Calculated properties

According to r²SCAN+D3(BJ), ZnTiAs2S8 in C2 has a lattice parameter a of 10.93 Å, a unit-cell parameter b of 8.038 Å, a length of lattice vector c of 6.100 Å and a β angle of the conventional unit cell of 90.85 degrees.

According to PET-OMat-S (machine-learned potential), Ga2PN in P-4m2, tetragonal has a volume per atom of 16.0 Å^3/atom.

At the PBE+D3 level, a sheet of Bi4O4Cl3Br in Amm2 (2 layers) shows an ionization potential (IP) of 7.32 eV.

According to MACE-MPA-0 (machine-learned potential), dicesium tin hexaiodide double perovskite has a volume per atom of 48.2 Å^3/atom. Measurements on it find a volume of 43.67 Å³/atom (293 K, diffraction).

According to DFT-r2SCAN, Mg3SbAsP4 in P-43m, cubic (remark: doubtful: the cell and its end members may not have kept one structure) has a mixing energy relative to Mg3Sb2P4 and Mg3As2P4 in the P-43m structure of -42.52 meV atom⁻¹.

At the DFT-PBE level, a neutral N antisite on the C site in Zr3CN2 in I4/mmm, tetragonal (simulation box of 30 atoms) shows a mean radial displacement of the defect's first coordination shell (positive outward) of 0.007 Å and a largest displacement of a host atom of 0.017 Å.

According to DFT-PBEsol, the (010) face of TiCoSi in Pnma, orthorhombic (film thickness 3.7 Å) has a specific surface energy of 2.59 J m⁻².

At the DFT (LDA) level, a sheet of GeBiSbSe4 in R3m (1 layer) (remark: doubtful) shows an ionization potential (IP) of 4.89 eV.